Formula, Space group, System, measured, Functional, Energy of formation [eV per atom]
NaLaS₄, "C2, #5", -, -, r2SCAN meta-GGA, -1.39
PtSc₂MoO₆, "Cmmm, #65", -, -, r2SCAN meta-GGA, -2.46
Rb₂PbThF₈, "Pm, #6", -, -, r2SCAN meta-GGA, -3.49
SrLuO(PO₄), "C2/c, #15", -, -, r²SCAN+rVV10, -3.26
LuAuSe₂, "P2₁/c, #14", -, -, r²SCAN+rVV10, -1.24
Ca2ZrSnO6, P21/c, -, -, DFT (PBE), -2.77
cubic CaAuBi, -, -, -, r²SCAN+rVV10, -0.79
Pb₂CuF₆, "Cmce, #64", -, -, r2SCAN meta-GGA, -2.33
MgRuSn₄, "I4/mcm, #140", -, -, rev-vdW-DF2, -0.21
LaGa₂, "P6/mmm, #191", -, "formation enthalpy -0.7151 eV/atom (298.15 K, liquid gallium solution calorimetry)", r2SCAN meta-GGA, -0.82
Nb₃B₄H₄, "Cmmm, #65", NSP calculation, -, r2SCAN meta-GGA, -0.43
BiAu₃S₃, "R3c, #161", -, -, r²SCAN+D4, -0.20
Cs₃Mo₂Cl₉, "P3̄m1, #164", -, -, r²SCAN+rVV10, -1.79
TiVMo2O6, R3, -, -, r²SCAN+U+rVV10, -2.41
GdScTa2B6, Pm, -, -, r2SCAN meta-GGA, -0.77
NbCoGe, "P4/nmm, #129", -, -, r2SCAN meta-GGA, -0.38
Sc₅Mg₃Rh₂Cd₂, "F4̄3m, #216", NSP calculation, -, r2SCAN meta-GGA, -0.48
TiF₄ (titanium tetrafluoride), "I4₁/amd, #141", NSP calculation, TiF4 (amorphous): formation enthalpy -1649.3 kJ/mol (298 K), r²SCAN+rVV10, -3.57
PCl₃ (phosphorus trichloride), "P1̄, #2", -, -, r²SCAN+D4, -0.86
NaCuTiSe₃, "Cmcm, #63", -, -, r2SCAN meta-GGA, -1.06
spinel iron chromium sulfide, -, -, "formation enthalpy -566.8 kJ/mol (daubreelite, 298.15 K)", r²SCAN+rVV10, -0.93
Sc₂NiAl, "Fm3̄m, #225", -, -, r2SCAN meta-GGA, -0.41
ScMn2, Cmcm, -, -, r2SCAN meta-GGA, -0.13
AuF3, P6122, -, "formation enthalpy -364 kJ/mol, or -0.943 eV/atom (298 K)", r²SCAN+rVV10, -1.15
NaPt₄As₂, "Cmmm, #65", -, -, r2SCAN meta-GGA, -0.36
Ba2OTe, P3121, -, -, HSE06 hybrid DFT, -2.28
Li₂HfN₂, "P3̄m1, #164", -, -, r2SCAN meta-GGA, -1.37
HfVAl, R-3m, -, -, r2SCAN meta-GGA, -0.30
GdPtSi₂, "Immm, #71", -, -, r2SCAN meta-GGA, -1.02
Cu2WO4, P4/nbm, -, -, r2SCAN meta-GGA, -1.41
ThNiAs2, P4/nmm, -, -, r2SCAN meta-GGA, -0.98
LuBiO₃, "R3c, #161", -, -, r²SCANh, -2.52